{"compound": "ordered Ga0.5Al0.5BP2", "space_group": "No. 38", "system": "-1% biaxial strain in the (001) plane", "method": "PET-MAD-S 1.6 (machine-learned potential)", "remark": "without LO-TO splitting", "highest optical phonon frequency at Γ [cm⁻¹]": 696}
{"compound": "ordered Ga1.5Al0.5NP", "space_group": "No. 8", "system": "-0.75% uniaxial strain along [010]", "method": "r2SCAN meta-GGA", "remark": "without LO-TO splitting", "highest optical phonon frequency at Γ [cm⁻¹]": 571}
{"compound": "cadmium germanium nitride (CdGeN2)", "space_group": "No. 122", "method": "SevenNet-l3i5 (machine-learned potential)", "remark": "without LO-TO splitting", "highest optical phonon frequency at Γ [cm⁻¹]": 697}
{"compound": "TiFeO3", "space_group": "No. 38", "lab value": "TiFeO3 (ilmenite, R-3): highest zone-centre phonon 681.7 cm⁻¹ (300 K, Raman spectroscopy)", "method": "GGA-PBEsol", "remark": "without LO-TO splitting", "highest optical phonon frequency at Γ [cm⁻¹]": 643}
{"compound": "Rh2O3(II)-type gallium(III) oxide", "system": "-0.5% biaxial strain in the (010) plane", "lab value": "Ga2O3 (C2/m): highest zone-centre phonon 767 cm⁻¹ (at room temperature, by Raman scattering, on a single crystal)", "method": "GGA-PBEsol", "remark": "without LO-TO splitting", "highest optical phonon frequency at Γ [cm⁻¹]": 716}
{"compound": "In7As6Sb", "space_group": "No. 160", "method": "r2SCAN meta-GGA", "remark": "without LO-TO splitting", "highest optical phonon frequency at Γ [cm⁻¹]": 226}
{"compound": "Li2MgGeTe4", "space_group": "No. 82", "method": "GGA-PBEsol", "remark": "without LO-TO splitting", "highest optical phonon frequency at Γ [cm⁻¹]": 341}
{"compound": "MoAlSb", "space_group": "No. 107", "method": "GGA-PBEsol", "remark": "without LO-TO splitting", "highest optical phonon frequency at Γ [cm⁻¹]": 336}
{"compound": "MgCa2F6", "space_group": "P-31m", "method": "r2SCAN meta-GGA", "remark": "without LO-TO splitting", "highest optical phonon frequency at Γ [cm⁻¹]": 438}
{"compound": "As3PSe6", "space_group": "No. 6", "method": "BEEF-vdW", "remark": "without LO-TO splitting", "highest optical phonon frequency at Γ [cm⁻¹]": 336}
{"compound": "Y3NbRu4", "space_group": "P4/mmm", "method": "GGA-PBEsol", "remark": "without LO-TO splitting", "highest optical phonon frequency at Γ [cm⁻¹]": 258}
{"compound": "ordered In0.2Al0.8P0.6As0.4", "space_group": "No. 160", "method": "GFN1-xTB (tight binding)", "remark": "without LO-TO splitting", "highest optical phonon frequency at Γ [cm⁻¹]": 435}
{"compound": "MgIrSb", "space_group": "No. 216", "method": "HSE06 hybrid DFT", "remark": "without LO-TO splitting", "highest optical phonon frequency at Γ [cm⁻¹]": 259}
{"compound": "HfCuGa", "space_group": "P-6m2", "method": "HSE06 hybrid DFT", "remark": "without LO-TO splitting", "highest optical phonon frequency at Γ [cm⁻¹]": 249}
{"compound": "CsAlSe3", "space_group": "No. 9", "system": "+1.6% biaxial strain in the (001) plane, other dimensions held", "method": "r2SCAN meta-GGA", "remark": "without LO-TO splitting", "highest optical phonon frequency at Γ [cm⁻¹]": 403}
{"compound": "YBi2O4Br", "space_group": "No. 123", "method": "r2SCAN meta-GGA", "remark": "without LO-TO splitting", "highest optical phonon frequency at Γ [cm⁻¹]": 543}